Calculations on Li₂CuVS₄ (P-42m) with r2SCAN+rVV10 yield an energy of formation of -1.05 eV/atom.
With r2SCAN+rVV10, we obtain for Pb₂BrClF₂ (P4/nmm) an energy of formation of -1.99 eV/atom.
Calculations on Be₂TiO₄ (P2₁2₁2) with r2SCAN meta-GGA yield an energy of formation of -3.03 eV/atom.
With r2SCAN meta-GGA, we obtain for LiSr₂IrH₆ (Fm-3m) an energy of formation of -0.54 eV/atom.
With r2SCAN+rVV10, we obtain for RbRhAs (P4/nmm) an energy of formation of -0.58 eV/atom.
With r2SCAN meta-GGA, we obtain for La₂MgSn₂ (P4/mbm) an energy of formation of -0.80 eV/atom.
With GGA-PBE, we obtain for Ti₂NiB₂H (Cmmm) an energy of formation of -0.73 eV/atom.
Calculations on NaAu (P63/mmc) with r2SCAN meta-GGA yield an energy of formation of -0.35 eV/atom.
Experimentally, Cs2MoO4 (Pnma) has a formation enthalpy of -1510 kJ/mol, or -2.24 eV/atom (298 K, thermochemical tables). With r2SCAN meta-GGA, we obtain for α-Cs₂MoO₄ an energy of formation of -2.29 eV/atom.
With r2SCAN meta-GGA, we obtain for LaCuAsH (P3m1) an energy of formation of -1.00 eV/atom.
In the lab, KNO3 (Pnma) shows a formation enthalpy of -493 kJ/mol (298 K). With r2SCAN meta-GGA, we obtain for alpha-KNO₃ (Pnma) an energy of formation of -1.06 eV/atom.
With r2SCAN meta-GGA, we obtain for ThPtCd (P-62m) an energy of formation of -0.91 eV/atom.
Calculations on K2TeSe4 (C2/m) with r2SCAN+rVV10 yield an energy of formation of -0.74 eV/atom.
Calculations on Li₃MgPd₂Ge₂ (R3m) with r2SCAN meta-GGA yield an energy of formation of -0.54 eV/atom.
Calculations on NaSrAs (Pnma) with r2SCAN+rVV10 yield an energy of formation of -1.07 eV/atom.
Calculations on ReTc3 (P-6m2) with r2SCAN meta-GGA yield an energy of formation of -0.01 eV/atom.